Ti3Ta4SiC4 (No. 156), molybdenum-on-tantalum substitution (site 1 of 4), 1 in 16; r2SCAN; unit cell dimension a: 3.080 angstrom; lattice parameter c: 18.72 angstrom; average bond length at the dopant site (12 nearest neighbors): 3.029 angstrom; relative change in mean atomic volume: -0.445 %
MgY5Sc4 (P4/mmm), (110) surface, 9.7 Å film; PET-OMAD-S (machine-learned potential); surface energy γ: 0.9 J/m^2
CrFe2GaC (No. 123), neutral chromium-site vacancy, 30-atom cell, from the pure elements; PET-OMat-S (machine-learned potential); E_form: 1.3 eV
ordered AlTa0.5Nb0.5O4 (No. 5), neutral oxygen-site vacancy (site 1 of 4), 24-atom cell, from the pure elements; r2SCAN; E_form: 5.8 eV
Ti2V3Si4(010) surface (No. 14), 6.4 Å film; r2SCAN; electronic density of states near the Fermi level (within about 0.2 eV): 0.806 states/eV per atom
cubic magnesium germanide, sulfur-on-germanium substitution, 12.5% S; DD-RSH-CAM (remark: doubtful); net spin magnetisation per cell: 0.000 μ_B
MgYPt6 (No. 123), neutral antisite platinum on the yttrium sublattice, 32-atom cell; r2SCAN; average displacement of first-nearest-neighbor atoms away from the defect site: -0.068 angstrom; maximum host-atom displacement Δr_max: 0.071 angstrom
CsHSe(11-20) surface (No. 160), 11.2 Å film; PET-OMat-S (machine-learned potential); surface energy γ: 0.1 J/m^2
ordered WS0.5SeTe0.5 (No. 156), arsenic-on-selenium substitution (site 2 of 2), 1 in 8; LDA (remark: doubtful: it includes the strain energy of another functional's geometry); ΔE_sub: 1.3 eV
A15 Mo3Al (No. 223), zirconium-on-aluminum substitution, 1 in 8; PBEsol; ΔE_sub: 1.9 eV
Sr2Mg5In3 (No. 115), neutral magnesium-site vacancy (site 4 of 4), 30-atom cell; PBEsol; electronic density of states near the Fermi level (within about 0.4 eV): 0.501 states/eV per atom
LaAu4Ga3 (No. 123), neutral gold self-interstitial, 32-atom cell, from the pure elements; PBEsol; E_form: 0.1 eV
InSbSe3 (No. 36), two-dimensional structure, 1 layer; HISS; theoretical min. direct gap: 1.723 eV; hole conductivity effective mass (directional harmonic mean): 0.319 m₀; vs expt.: bulk InSbSe3 (Pnma): band gap = 0.92 eV (optical measurement)
W2Ru3Co3 (No. 187), molybdenum-on-tungsten substitution (site 2 of 2), 1 in 6; HSE12s; electronic density of states near the Fermi level (within about 0.4 eV): 0.406 states/eV per atom
TaMn(110) surface (No. 221), 8.6 Å film; LDA; net magnetization: 0.3 μB/atom
NiAuIn2 (P-3m1), (11-20) surface, 8.3 Å film; HSE06; theoretical E_g: 0.0 eV